DFT results

r2SCAN+rVV10 run on AlSiTe₃ (C2/m), +0.5% biaxial strain in the (001) plane finished: frequency of the lowest Γ-point optical mode (negative values denote imaginary frequencies) = 67.11 1/cm
r2SCAN meta-GGA run on Ti₂Ni (I4/mcm) finished: atomic volume = 15 Å³/atom [experiment: Ti2Ni (Fd-3m): volume = 14.94 Å³/atom (diffraction)]
HISS run on NbO₂ (niobium(IV) oxide) (P4₂/mnm), on the lattice of TiO2 finished: theoretical bandgap = 0.0 eV [experiment: unstrained NbO2 (I41/a): band gap = 0.88 eV]
r2SCAN+rVV10 run on Mg₂Zn₄Se₃Te₃ (P3m1) finished: atomic volume = 27 Å³/atom
r2SCAN meta-GGA run on LaIrAl₆ (P4/mmm) finished: atomic volume = 19 Å³/atom
SCAN+rVV10 run on Cd₂ZnTe₃ (Imm2) finished: theoretical smallest valence-to-conduction band gap at the same k-point = 1.105 eV
OFR2 run on VCu (Pm3̄m) finished: electronic density of states near the Fermi level (within about 0.2 eV) = 0.876 states/eV per atom, mean Fermi velocity ⟨v_F⟩ = 2.098 10⁵ m/s
r2SCAN meta-GGA run on Cd₃HgSTe₃ (Pm), at 6 GPa (remark: without LO-TO splitting) finished: highest optical phonon frequency at Γ = 288 1/cm